When HgZn₂SeTe₂ (P3m1, #156) (+1.5% equibiaxial strain in (101̄0)) is calculated with PBEsol, the volume is 28.6 Å³/atom.
We ran MACE-MPA-0 (machine-learned potential) on Ti₂MoRu (P4/mmm, #123) and found that its volume is 15.2 Å³/atom.
We ran PBEsol on rutile chromium dioxide and found that its volume is 9.3 Å³/atom. As measured, CrO2 (P42/mnm) has a volume of 9.50 Å³/atom (diffraction).
When SnPSe₃ (P2₁/c, #14) is calculated with vdW-DF2, the volume is 29.1 Å³/atom. As measured, it has a volume of 25.23 Å³/atom (diffraction).
We ran PET-OMat-S (machine-learned potential) on GeSiO4 (P63) and found that its volume is 17.0 Å³/atom.
We ran PBE on trigonal tellurium (P3₁21, #152) and found that its volume is 34.5 Å³/atom. As measured, it has a volume of 33.94 Å³/atom (diffraction).
We ran PET-OMat-S (machine-learned potential) on AlGaAs2 (Cm) (Cm order with 44% unlike pairs) and found that its volume is 23.7 Å³/atom.
When CuAu-I ordered InGaAs2 (P-4m2) (at 6 GPa) is calculated with PET-MAD-S 1.6 (machine-learned potential), the volume is 23.5 Å³/atom.
We ran PBEsol on Ta₅VN₆ (P6̄2m, #189) and found that its volume is 10.9 Å³/atom.
We ran MEAM (force field) on Mn₃Co₂Ni (P4/mmm, #123) (+1.6% equibiaxial strain in (001)) and found that its volume is 11.5 Å³/atom.
When Pb₂NbSnO₆ (P4/mmm, #123) (at 15 GPa) is calculated with PBE, the volume is 12.9 Å³/atom.
We ran LDA+U on HfSnO₄ (P4̄m2, #115) and found that its volume is 10.9 Å³/atom.